DFT results

Ni3Cu2Ga (space group Cmmm), (100) surface, 11.0 Å film by PBEsol => specific surface energy 2.1 J/m²
Sr2CaAu2 (space group P4/mbm, No. 127), (100) surface, film thickness 12.1 Å by HSE06 (remark: doubtful: it includes the strain energy of another functional's geometry) => specific surface energy 0.6 J/m²
SrCaMnSe3 (space group Cmcm, No. 63), Fe replacing Mn (Fe_Mn), substituted fraction x = 1/6 by vdW-DF (remark: not the ground state; doubtful: it includes the strain energy of another functional's geometry) => energy of substitution 1.0 eV
InGa2BAs4 (space group R3m, No. 160), Zn replacing In (Zn_In), substituted fraction x = 1/4 by HSE06 => average DOS within approximately ±0.4 eV of the Fermi level 0.084 states/eV per atom
Mg2Si3O8 (space group C2/m, No. 12), (110) surface, film thickness 14.2 Å by HSE06 => computed minimum direct band gap 6.287 eV
Zr2O (space group Pnnm, No. 58) by MACE-MPA-0 (machine-learned potential) (remark: doubtful: it relaxed to a cell whose proportions differ from the given one's by over 8%) => mean atomic volume 16 Å³ per atom
Sb2Se2Te (space group R-3m, No. 166), W replacing Sb (W_Sb), substituted fraction x = 1/14 by LDA => net spin magnetisation per cell 2.937 μB, largest local magnetic moment (spin contribution) 1.414 μB
ordered Hf0.5Ti0.5S2, freestanding sheet by r²SCAN+D3(BJ)-ATM => VBM depth below vacuum 6.4 eV
Y2FeGa6, slab cut parallel to the (111) plane, thickness t ≈ 15 Å (ordered-cell indices), Al substitution at the outermost Ga sites by PBEsol => magnetic moment 0.2 μB/atom
CsNa2F3 (space group Immm) by HSE06 => lattice constant a 3.968 Å, lattice parameter b 4.579 Å, lattice parameter c 11.73 Å, ρ 3.676 g cm⁻³, average nearest-neighbour interatomic distance 2.384 Å, separation of the closest pair of atoms 2.245 Å
LaScAu4In2 (space group R-3m, No. 166), Cd replacing Au (Cd_Au) (14-fold site), substituted fraction x = 1/16 by r²SCAN => energy of substitution 0.6 eV
Hg3Zn5SSe7 (space group Pm), neutral S interstitial, 32-atom cell by rev-vdW-DF2 => computed largest eigenvalue gap in the neighborhood of the Fermi level 0.219 eV, computed HOMO-LUMO gap 0.219 eV
Cu2ZrTeS2 (space group C2/m) by r²SCAN-L (remark: doubtful: it includes the strain energy of another functional's geometry) => ΔH_f -0.8 eV atom⁻¹
L21 ErAu2In, (110) surface, film thickness 4.9 Å by PBEsol => specific surface energy 0.9 J/m²
Ru5Pt4 (space group I4/mmm, No. 139), (001) surface, film thickness 3.8 Å by HSE06 => average DOS within approximately ±0.2 eV of the Fermi level 0.874 states/eV per atom
MAX-phase niobium gallium carbide, N replacing C (N_C), substituted fraction x = 1/8 by LDA (remark: doubtful: it includes the strain energy of another functional's geometry) => energy of substitution -1.4 eV
HfV6P4 (space group P-6m2, No. 187), neutral P monovacancy (v_P) (9-fold site), 33-atom supercell by r²SCAN => average DOS within approximately ±0.4 eV of the Fermi level 0.735 states/eV per atom
Y4RuNi3 (space group P4/mmm, No. 123), neutral Ni monovacancy (V_Ni) (site 1 of 2), 32-atom supercell by N12 => average DOS within approximately ±0.4 eV of the Fermi level 0.609 states/eV per atom
Ag2Al3 (space group R-3m, No. 166), neutral Xe in an interstitial position (Xe_i), 35-atom supercell by OFR2 => average DOS within approximately ±0.4 eV of the Fermi level 0.282 states/eV per atom
B2 MnPd (space group Pm-3m), Sn substituting for Pd, 1 in 16 by PBEsol+DMFT (remark: not the ground state) => largest persistent d-electron local moment in the paramagnet 3.988 μB, largest instantaneous d-electron local moment 4.063 μB
Co2V2O7 (space group C2/m) by r²SCAN => ΔH_f -2.0 eV atom⁻¹
Fe3Co3Ni4 (space group P3m1, No. 156), Cu replacing Ni (Cu_Ni) (next to 3 Fe and 9 Ni), doped with 25% copper by HLE17 => average DOS within approximately ±0.4 eV of the Fermi level 0.858 states/eV per atom, spin polarisation near the Fermi level -73.31 %, net spin magnetisation per cell 14.72 μB, largest local magnetic moment (spin contribution) 2.752 μB
niobium trisulfide-I, Ta replacing Nb (Ta_Nb) (site 1 of 2), substituted fraction x = 1/8 by DD-r²SCANH => computed largest eigenvalue gap in the neighborhood of the Fermi level 1.043 eV, computed HOMO-LUMO gap 1.043 eV; vs measured: undoped NbS3 (P-1): band gap 1.0 eV (photoconduction edge)
W3Cr2 (space group P4/mmm, No. 123), (101) surface, film thickness 11.9 Å by r²SCAN => average nearest-neighbour interatomic distance 2.594 Å, separation of the film's two opposite outermost atomic planes 11.21 Å, separation of the closest pair of atoms 2.501 Å
Ti4Rh8Ni3Pd (space group I4/mmm) by PET-OMat-S (machine-learned potential) => bulk modulus 210 GPa
barium zirconate (space group I4/mcm, No. 140), Ca replacing Zr (Ca_Zr), doped with 25% calcium by TASK => net spin magnetisation per cell 2 μB, largest local magnetic moment (spin contribution) 0.312 μB
Pt2CuIn4 (space group R-3m), (11-20) surface, 4.3 Å film by r²SCAN+SOC => workfunction 4.3 eV
Rb3K2AuBi2 (space group R-3m), neutral Au vacancy, 32-atom cell by AM05 => net spin magnetisation per cell 0.969 μB, largest local magnetic moment (spin contribution) 0.202 μB
Ti2Mo4Si5 (space group C2/c, No. 15), neutral Mo monovacancy (V_Mo) (8-fold site), 44-atom supercell by r²SCAN => average DOS within approximately ±0.4 eV of the Fermi level 0.548 states/eV per atom
Cs2LiFeCl6, (110) film, about 14 Å thick, with F for the outermost Cl by PBEsol => magnetic moment 0.5 μB/atom
InGa3As3Sb (space group Pm) by PBEsol => computed HOMO-LUMO gap 0.000 eV
PdPt3Cu2Al2 (space group Fmm2, No. 42) by r²SCAN => mean atomic volume 14 Å³ per atom